{"compound": "wurtzite aluminium antimonide", "space_group": "P63mc, #186", "method": "MACE-MPA-0 (machine-learned potential)", "volume per atom [Å³/atom]": 30, "experimental value": "AlSb (F-43m): volume 28.86 Å³/atom (diffraction)"}
{"compound": "C2SiTi", "space_group": "P3m1, #156", "system": "(0001)-plane biaxial strain: +3%", "method": "GGA-PBEsol", "lowest Γ-point phonon frequency excluding acoustic modes (imaginary reported as negative) [cm^-1]": 117.5, "mean clamped-ion dielectric constant": 12.80, "n_avg (long-wavelength limit, mean over directions)": 3.578}
{"compound": "TaWN", "space_group": "P3m1", "method": "GGA-PBEsol", "formation energy [eV/atom]": -0.5}
{"compound": "NaTiO3", "space_group": "P4mm", "method": "r²SCAN", "volume per atom [Å³/atom]": 13}
{"compound": "BaHf4O12PbSr2", "space_group": "I4/mmm, #139", "method": "GGA-PBE", "calculated smallest direct gap [eV]": 3.685}
{"compound": "CPbSiSn", "space_group": "P3m1, #156", "method": "LDA", "formation energy [eV/atom]": 0.4}
{"compound": "Be2PdZnAl2", "space_group": "Pm", "method": "GGA-PBE", "average of the 11 shortest interatomic distances from the Pd site [Å]": 2.564}
{"compound": "B2BaO7Sc2", "space_group": "R32, #155", "method": "GGA-PBE", "CBM effective mass [m₀]": 0.64}
{"compound": "HfN4NbTi2", "space_group": "P4mm, #99", "method": "PET-MAD-S 1.6 (machine-learned potential)", "Voigt–Reuss–Hill shear modulus [GPa]": 115.8, "isotropic Young's modulus in the Voigt–Reuss–Hill (VRH) scheme [GPa]": 298.1, "elastic modulus C11 [GPa]": 407.5, "elastic modulus C12 [GPa]": 220.3, "elastic modulus C13 [GPa]": 101.8, "elastic modulus C33 [GPa]": 445.0}
{"compound": "GaPSZn", "space_group": "R3m, #160", "system": "(0001)-plane biaxial strain: -1.5%", "method": "LDA", "total energy per atom referenced to zero strain [meV atom⁻¹]": 5.447, "mean in-plane stress (negative in compression) [GPa]": -2.990}
{"compound": "Fe2NiO8P2", "space_group": "P21/c, #14", "method": "r²SCAN", "highest spin moment of any atom [Bohr magnetons]": 3.650}
{"compound": "strontium titanium oxide", "space_group": "R3m, #160", "method": "MACE-MPA-0+D3(BJ) (machine-learned potential)", "Voigt–Reuss–Hill shear modulus [GPa]": 75.75, "isotropic Young's modulus in the Voigt–Reuss–Hill (VRH) scheme [GPa]": 193.0, "energy relative to the Pm-3m phase [meV atom⁻¹]": -0.28, "polycrystalline Poisson's ratio ν (Hill average)": 0.274, "longitudinal wave velocity of the polycrystalline aggregate [km/s]": 6.938, "transverse acoustic velocity v_T in polycrystalline form [km/s]": 3.873, "experimental value": "SrTiO3 (Pm-3m): Young's modulus 285 GPa, Poisson's ratio 0.23; SrTiO3 (cubic perovskite, Pm-3m): shear modulus 117 GPa; SrTiO3 (perovskite, Pm-3m): transverse speed of sound 4.778 km/s (298 K, Hill average of single-crystal elastic constants, ultrasonic pulse); SrTiO3 (perovskite, cubic, Pm-3m): longitudinal speed of sound 8.029 km/s (298 K, Hill average of single-crystal constants, ultrasonic pulse)"}